We ran r2SCAN on Pd2AuHg (P4/mmm) and found that its formation enthalpy is -0.19 eV per atom.

When SrY₂ZrN₄ (No. 65) is calculated with r2SCAN, the G-modulus is 122 GPa and the modulus of elasticity is 294 GPa.

We ran r2SCAN+rVV10 on MgZn4O5 (P42/m) and found that its volume is 12.2 A^3/atom.

We ran r2SCAN+rVV10 on Ge9Se6S2 (R-3m) (no spin) and found that its mass density is 4.83 g/cm3, its atomization energy per atom is 3.55 eV per atom and its total density of states (TDOS) at EF is 0.25 per eV per atom.

We ran r2SCAN+rVV10 on stannite Cu₂HgSiTe₄ (No. 121) and found that its formation enthalpy is -0.13 eV per atom.

We ran r2SCAN on YTh₂GeSi₄ (No. 38) and found that its formation enthalpy is -0.66 eV per atom.

When Sr₂NiIrO₆ (No. 31) is calculated with r2SCAN+U (remark: the crystal is unstable), the reaction energy for O₂ evolution is 2.57 eV per molecule.

We ran r2SCAN on monazite-type SrSeO₄ and found that its net spin moment is 0.00 μB/atom.

When GeVO₄ (No. 109) is calculated with r2SCAN+U, the mass density is 5.43 g/cm3 and the energy relative to the most stable decomposition products is -1 meV per atom.

When spinel MnO₂ is calculated with r2SCAN+U, the largest site-resolved magnetic moment is 2.70 μB and the E(lowest non-FM order) − E(FM) is 5 meV per magnetic atom. In the lab, MnO2 (P42/mnm) shows an ordered moment of 2.34 μB (for Mn).

We ran r2SCAN+rVV10 on KNaBiS₂ (No. 7) and found that its mass density is 3.86 g/cm3, its energy relative to the most stable decomposition products is 92 meV per atom and its atomization energy per atom is 3.09 eV per atom.

We ran r2SCAN+rVV10 on La2Y2NiBi3S (R3m) and found that its volume is 27.9 A^3/atom.

When NaYb₂Ta₇C₈ (No. 164) (no spin) is calculated with r2SCAN, the mass density is 11.86 g/cm3, the atomization energy per atom is 7.31 eV per atom and the total density of states (TDOS) at EF is 0.435 per eV per atom.

We ran r2SCAN on Be₂₄C₉N₄ (No. 139) and found that its volume is 7.3 A^3/atom.

We ran r2SCAN on Sc₂TiTa₂N₅ (No. 166) (remark: the magnetic order is undecided) and found that its net spin moment is 0.08 μB/atom.

We ran r2SCAN on Hf₂Hg₂N (No. 164) and found that its net spin moment is 0.00 μB/atom.